Computed values

Crystal & Space group & System & Method & Remark & Result & experiment \\
\hline
Pb$_3$ZnS$_4$ & R$\bar{3}$m, no. 166 & - & PBE+D3(BJ) & - & lowest optical-branch frequency at the BZ center (negative for an imaginary mode) -125.2 cm^-1 & - \\
GeSiO4 & C2 & - & DFT (PBE) & - & volume per atom 16.0 Å³ per atom & - \\
wurtzite gallium arsenide & P6$_3$mc, no. 186 & - & PET-OMAD-S (machine-learned potential) & - & volume per atom 22.7 Å³ per atom & GaAs (F-43m): volume = 22.59 Å³/atom (diffraction) \\
SnGeSi2O8 & C2 & - & r2SCAN+rVV10 & - & electron effective mass 0.54 m0 & - \\
CsAsF6 & R-3 & - & PBE0 & - & calculated E$_g$^dir 8.219 eV & - \\
BeF2 & Fm-3m & - & DFT (PBE) & - & total-energy difference E − E_P3121 916.6 meV per atom & - \\
iron & I4/mmm, no. 139 & [100] axis strained uniaxially by -1.6% & DFT (PBEsol) & - & net magnetization 0.00 μB per atom & Fe (bct, I4/mmm): saturation moment per atom = 2.2 μB (40 K, 0.8 nm film on MgO(001), Au capped, polarised neutron reflection) \\
ordered Mo$_{0.5}$W$_{0.5}$S$_2$ & P$\bar{3}$m1, no. 164 & - & PBE+D3(BJ) & - & formation energy from the elements -0.99 eV/atom & - \\
CsKAgInCl$_6$ & P4$_2$/mmc, no. 131 & - & DFT (PBEsol) & - & energy relative to the ordered F$\bar{4}$3m structure -0.939 meV per atom & - \\
1T-hafnium diselenide & - & +1.6% (0001) biaxial strain & rVV10 & - & calculated E$_g$^dir 1.249 eV & unstrained HfSe2 (1T, P-3m1): smallest direct gap = 2.02 eV (reflectivity) \\
rhodochrosite (manganese carbonate) & R$\bar{3}$c, no. 167 & [11$\bar{2}$0] axis strained uniaxially by +1% & DFT (PBE) & - & calculated energy gap 2.19 eV & - \\
V$_3$Se$_4$ & C2/m, no. 12 & nonmagnetic calculation & DFT (PBEsol) & - & a-axis length 13.07 Å; length of lattice vector b 3.252 Å; c-axis lattice parameter 6.069 Å; ρ 6.662 g/cm3; average nearest-neighbor distance 2.442 Å & V3Se4 (C2/m): a = 13.247, b = 3.463, c = 6.204 Å (single crystal, single-crystal structure refinement, on the paper's own axes) \\
W$_2$NbCN$_2$ & Pm, no. 6 & - & DFT (PBEsol) & - & volume per atom 11.0 Å³ per atom & - \\
antifluorite sodium selenide & - & +2% (110) biaxial strain & DFT-LDA & doubtful & hole effective mass (harmonic mean over directions) 0.677 m0 & - \\
rutile hafnium oxide & - & - & MACE-MPA-0 (machine-learned potential) & - & bulk modulus B 211 GPa & HfO2 (PbCl2 type, Pnma): bulk modulus = 340 GPa \\
Cd$_2$F$_3$Cl & R3m, no. 160 & at a pressure of 2 GPa & PBE0@PBE & - & calculated energy gap 4.89 eV & - \\
BiSbS$_3$ & - & 2D form & TPSS & - & electron effective mass 0.21 m0 & - \\
Pb2O3 & P21/c & - & LAK & - & volume per atom 16.1 Å³ per atom & volume = 15.28 Å³/atom (diffraction) \\
RbLiO$_8$Br$_2$ & R3m, no. 160 & - & DFT-LDA & - & formation energy from the elements -0.51 eV/atom & - \\
Ca$_3$InCoO$_6$ & R$\bar{3}$c, no. 167 & - & DFT (r2SCAN) & - & calculated E$_g$ sampled on the k-grid (possibly larger than the full-zone gap, set to 0 when less than 0.1 eV) 2.25 eV & - \\
B2NAs & P-6m2 & - & rVV10 & - & ρ 3.288 g/cm3; average nearest-neighbor distance 1.772 Å; a-axis length 3.069 Å; c-axis lattice parameter 6.845 Å; ⟨d$_{NN}$⟩ (As site, 3-fold coordination) 1.772 Å & - \\
CoCu$_5$Sn$_6$ & P$\bar{3}$m1, no. 164 & - & DFT (PBEsol) & doubtful: it includes the strain energy of another functional's geometry & formation energy from the elements -0.05 eV/atom & - \\
Ge$_4$TiSnO$_8$ & P2/m, no. 10 & - & DFT (r2SCAN) & doubtful: it includes the strain energy of another functional's geometry & formation energy from the elements -1.77 eV/atom & - \\
In2Te3 & - & sheet & DFT (PBE) & - & work function Φ 5.39 eV & - \\